Simulation summary

Compound, Symmetry, System, experiment, Functional, Remark, Result
Ti₅Mo₃C₂N₂, No. 5, +4.5% shear strain between [100] and [010], -, optB88-vdW, -, calculated band gap 0.00 eV
Fe₂CoNiB₄, No. 6, Pm order, -, PET-OMat-S (machine-learned potential), -, energy relative to the Amm2 order -3.147 meV/atom
Ru (ruthenium metal), -, -, -, DFT (PBEsol), -, density of states within about 0.2 eV of the Fermi level 0.765 states/eV per atom; mean Fermi velocity 6.988 10⁵ m/s
CaLaAlSn, No. 38, -, -, PET-MAD-S 1.6 (machine-learned potential), without LO-TO splitting, highest zone-center phonon frequency 237 cm-1
NbIrCo₂, No. 38, +1% uniaxial strain along [010], -, DFT (PBEsol), -, "density of states within about 0.2 eV of the Fermi level 0.822 states/eV per atom; energy relative to the unstrained cell 1.424 meV/atom; uniaxial stress, positive in tension 3.773 GPa"
RbNaRuF6, P312, -, -, SevenNet-0 (machine-learned potential), -, volume 18.8 Å³/atom
AgFeP, No. 129, at 1.5 GPa, -, r2SCAN meta-GGA, -, density of states within about 0.2 eV of the Fermi level 0.272 states/eV per atom
La3Ru2Pb3, C2/m, -, -, HSE06 hybrid DFT, -, volume 26.8 Å³/atom
RbAgSiCl₆, No. 149, -, -, SevenNet-l3i5 (machine-learned potential), -, volume 30.3 Å³/atom
Au₂ZnIn₃, No. 224, -, -, DFT (PBEsol), -, volume 21.9 Å³/atom
CsLiHg₄Bi₂, No. 156, -, -, r2SCAN meta-GGA, -, density 8.630 g/cm³; mean distance to the nearest neighbour 3.036 Å; lattice constant a 5.008 Å; lattice constant c 12.05 Å; mean distance from the Hg site to its first shell of neighbours 3.342 Å
SnAu2GeP4, I-42m, -, -, WC, doubtful: it includes the strain energy of another functional's geometry, formation energy 0.00 eV/atom
Co₂₁NiPt₂, No. 71, -, -, DFT (PBEsol), -, longest distance from Ni to its first shell of neighbours 2.490 Å
Cs₂AuSb, No. 63, -, -, TASK, -, calculated smallest direct gap 2.078 eV
La₂AsN, No. 123, -, -, DFT (PBEsol), -, volume 23.8 Å³/atom
Zr₃As₄, No. 220, -, -, r2SCAN meta-GGA, -, formation energy -1.08 eV/atom
PtPd₂In, No. 123, -, -, PBEsol+DMFT, -, largest lasting moment of a d shell in the paramagnet 0.038 μB; largest instantaneous moment of a d shell 0.713 μB; mass enhancement of the quasiparticles 1.033
RbBrCl₂, No. 166, -, -, DFT (PBEsol), -, volume 29.4 Å³/atom
scrutinyite-type stannic oxide, -, -3% biaxial strain in the (100) plane, unstrained SnO2 (P42/mnm): refractive index 2 (at 589 nm), HSE06+BSE, -, reflectance at 589 nm 12.26 %; refractive index at 589 nm 2.078
Ru₂Rh₄Ni₅, No. 2, -, -, MACE-MPA-0 (machine-learned potential), without LO-TO splitting, highest zone-center phonon frequency 215 cm-1
Mg₂SbAs₃, No. 36, -, -, PBEsol+D3(BJ), -, formation energy -0.09 eV/atom
Zr₄Pt₂NiPd, No. 6, -, -, DFT (PBEsol), -, volume 18.1 Å³/atom
C₁₈H₁₀Cl₂O₂S₂, No. 2, at 1 GPa, "C18H10Cl2O2S2 (P-1) at ambient pressure: volume 11.20 Å³/atom (130 K, diffraction)", r²SCAN+D3(BJ), -, volume 10.3 Å³/atom
MgZn4S4Se, Imm2, -, -, vdW-DF3-opt2, -, volume 20.7 Å³/atom
CsCoS₂, No. 160, -, -, HSE06 hybrid DFT, doubtful, mean electron effective mass 0.53 m_e
Cd₄SnSe₅, No. 166, on the lattice of Cd4SnS5, -, DFT-LDA, -, density of states within about 0.2 eV of the Fermi level 0.115 states/eV per atom
Au₅In₂Sb₂, No. 164, -, -, DFT (PBEsol), -, lattice constant a 4.102 Å; lattice constant c 13.53 Å; density 12.28 g/cm³; mean distance to the nearest neighbour 2.793 Å
KSrBi, P4/nmm, -, -, LAK, -, volume 47.3 Å³/atom
C₁₆H₁₅, No. 2, at 0.5 GPa, -, rVV10, -, lowest optical phonon at the zone centre (negative if imaginary) 57.16 cm⁻¹
AlGaN2, P3m1, -1.2% uniaxial strain along [11-20], -, GLLB-SC, -, calculated band gap 4.00 eV
SrNiPdSi, No. 187, -, -, HSE06 hybrid DFT, -, density of states within about 0.2 eV of the Fermi level 0.452 states/eV per atom
Na₂ThP₂, No. 164, -, -, HSEsol, -, bulk modulus 52 GPa